Computed values

Compound, Symmetry, Case, Method, Remark, Result, experiment
2H-YCuO2, P63/mmc, "Sc substituting for Y, 1 in 8", r2SCAN+D3(BJ)-ATM, -, calculated widest DOS gap near the Fermi level EF 2.890 eV; calculated HOMO-LUMO gap 2.890 eV, undoped YCuO2 (phase not stated): optical gap = 3.5 eV
orthorhombic ordered Mg₀.₇₅Hg₀.₂₅S, #65, "As(S) defect (next to 2 Hg and 4 Mg), 1 in 16", HSE06, doubtful, calculated widest DOS gap near the Fermi level EF 0.568 eV; M_tot per cell 0.500 μ_B; largest local magnetic moment (spin contribution) 0.150 μ_B, -
rhombohedral MgZn₆Se₇, #160, "Vac(Se)⁰ defect (site 1 of 7), 42-atom cell", HSE06, -, calculated widest DOS gap near the Fermi level EF 2.455 eV; calculated HOMO-LUMO gap 2.455 eV, -
alpha-vanadium pentoxide, -, -, DSH, -, calculated widest DOS gap near the Fermi level EF 4.621 eV; calculated HOMO-LUMO gap 4.621 eV, band gap = 2.1 eV
orthorhombic CsIn₃, #22, -, HSE06, -, calculated widest DOS gap near the Fermi level EF 0.243 eV; calculated HOMO-LUMO gap 0.243 eV, -
triclinic RbSb₂Se₄, #2, -, vdW-DF-cx, -, calculated widest DOS gap near the Fermi level EF 1.075 eV; calculated HOMO-LUMO gap 1.075 eV, -
ordered Zr₀.₇₅Ti₀.₂₅S₂, -, "Vac(S)⁰ defect (next to 3 Zr) in a sheet, 36-atom cell", HISS, "doubtful: a hybrid seldom loses a moment, so this one has probably kept a false state from its start", calculated widest DOS gap near the Fermi level EF 1.564 eV; calculated HOMO-LUMO gap 1.564 eV; M_tot per cell 0.000 μ_B; largest local magnetic moment (spin contribution) 0.827 μ_B, -
BaSrBiSbO6, R3, -, HSE06, -, calculated widest DOS gap near the Fermi level EF 3.116 eV; calculated HOMO-LUMO gap 3.116 eV, -
orthorhombic TaVO₅, #62, -, MS0, -, calculated widest DOS gap near the Fermi level EF 2.515 eV; calculated HOMO-LUMO gap 2.515 eV, -
wurtzite zinc selenide, -, "Ta(Zn) defect, 6.25% Ta", HSE06, -, calculated widest DOS gap near the Fermi level EF 1.348 eV; calculated HOMO-LUMO gap 0.370 eV; M_tot per cell 3 μ_B; largest local magnetic moment (spin contribution) 1.577 μ_B, "ZnSe (P63mc): band gap = 2.87 eV (at 15 K, by transmission spectroscopy, on a single crystal)"
delafossite CuInO2, R-3m, -, HSE06, -, calculated widest DOS gap near the Fermi level EF 1.702 eV; calculated HOMO-LUMO gap 1.702 eV, -
rhombohedral Ca₂AsI, #166, -, DD-r2SCANH, -, calculated widest DOS gap near the Fermi level EF 2.778 eV; calculated HOMO-LUMO gap 2.778 eV, -
monoclinic HgO (mercuric oxide), #15, -, optB88-vdW, -, calculated widest DOS gap near the Fermi level EF 1.280 eV; calculated HOMO-LUMO gap 1.280 eV, HgO (Pnma): band gap = 1.9 eV (powder)
tetragonal MgCdZn₆S₈, #111, "In(Zn) defect (site 1 of 3), 1 in 12", PBEsol, -, calculated widest DOS gap near the Fermi level EF 1.572 eV; calculated HOMO-LUMO gap 0.000 eV, -
trigonal In₅Ga₃Se₅S₃, #156, "P(S) defect (site 1 of 3), 1 in 9", HISS, -, calculated widest DOS gap near the Fermi level EF 0.920 eV; calculated HOMO-LUMO gap 0.418 eV; largest local magnetic moment (spin contribution) 0.353 μ_B, -
Mg2LaNbN4, Pmn21, "Ce substituting for La, 1 in 4", DD-RSH-CAM, doubtful, calculated widest DOS gap near the Fermi level EF 3.623 eV, -
trigonal Ga₃AlB₄N₈, #156, "Hg(B) defect (site 1 of 4), 25% Hg", HSE06, -, calculated widest DOS gap near the Fermi level EF 0.626 eV; calculated HOMO-LUMO gap 0.000 eV, -
tetragonal ordered In₀.₄Al₀.₆Sb, #119, "P(Sb) defect (site 2 of 3), 1 in 15", r2SCAN, -, calculated widest DOS gap near the Fermi level EF 1.115 eV; calculated HOMO-LUMO gap 1.115 eV, -
monoclinic CsTaI₆, #15, "Vac(Ta)⁰ defect, 32-atom cell", r2SCAN-L, "doubtful: the cell, or its vacuum, may be too small for this result", calculated widest DOS gap near the Fermi level EF 0.526 eV, -
Be2HgZn3Te6, Cm, "neutral Zn vacancy (site 3 of 3), 36-atom cell", PBEsol, -, calculated widest DOS gap near the Fermi level EF 1.078 eV; calculated HOMO-LUMO gap 0.000 eV, -
orthorhombic AgHS, #39, "P(S) defect, 1 in 8", LDA, -, calculated widest DOS gap near the Fermi level EF 1.652 eV; calculated HOMO-LUMO gap 0.000 eV, -
cubic LuF₃ (lutetium fluoride), #221, "S(F) defect, 1 in 24", HSE06, -, calculated widest DOS gap near the Fermi level EF 3.432 eV; calculated HOMO-LUMO gap 2.611 eV; M_tot per cell 1 μ_B; largest local magnetic moment (spin contribution) 0.746 μ_B, -
CdHg2SeTe2, C2, -, SCAN0, -, calculated widest DOS gap near the Fermi level EF 0.671 eV; calculated HOMO-LUMO gap 0.671 eV, -
BaAl4O7, C2/c, -, r2SCAN+D3(BJ), -, calculated widest DOS gap near the Fermi level EF 4.387 eV; calculated HOMO-LUMO gap 4.387 eV, -
orthorhombic Zn₂PN₃, #36, "Sb(P) defect, 8.33% Sb", r2SCANh, doubtful: the cell isn't fully relaxed, calculated widest DOS gap near the Fermi level EF 3.529 eV; calculated HOMO-LUMO gap 3.529 eV, "Zn2PN3 (Cmc21): optical gap = 3.7 eV (at an unstated temperature, by diffuse reflectance spectroscopy, on a powder)"
B20 RuGe, #198, "Cl(Ge) defect, 25% Cl", PBE0, "doubtful: a hybrid seldom loses a moment, so this one has probably kept a false state from its start", calculated widest DOS gap near the Fermi level EF 0.540 eV; calculated HOMO-LUMO gap 0.000 eV; M_tot per cell 0.111 μ_B; largest local magnetic moment (spin contribution) 0.058 μ_B, "undoped RuGe (B20 cubic, P213): band gap = 0.15 eV (ceramic, electrical resistivity)"
MnCO3, P2/c, "neutral C vacancy, 40-atom cell", r2SCAN+rVV10, not the ground state, calculated widest DOS gap near the Fermi level EF 0.954 eV; calculated HOMO-LUMO gap 0.000 eV, -
CsK2Br3, P-3m1, "neutral Cs-on-K antisite, 24-atom cell", evGW0@r2SCAN, -, calculated widest DOS gap near the Fermi level EF 7.046 eV; calculated HOMO-LUMO gap 7.046 eV, -
orthorhombic Ca₂SnO₄ (calcium orthostannate), #55, "Gd(Ca) defect, 1 in 8", B3LYP, -, calculated widest DOS gap near the Fermi level EF 3.782 eV; calculated HOMO-LUMO gap 0.000 eV, undoped Ca2SnO4 (Pbam): band gap = 5.05 eV
monoclinic Cu₂Al₂SeTe₃, #5, "I(Te) defect (site 1 of 2), 8.33% I", HSE06, -, calculated widest DOS gap near the Fermi level EF 1.761 eV; calculated HOMO-LUMO gap 0.000 eV, -
orthorhombic SrAg₂S₂, #70, -, HSE06, -, calculated widest DOS gap near the Fermi level EF 3.055 eV; calculated HOMO-LUMO gap 3.055 eV, -
triclinic Ni₂B₂ClF₉, #1, far pair, HISS, not the ground state, calculated widest DOS gap near the Fermi level EF 6.082 eV; calculated HOMO-LUMO gap 6.082 eV; M_tot per cell 8 μ_B; largest local magnetic moment (spin contribution) 1.812 μ_B, -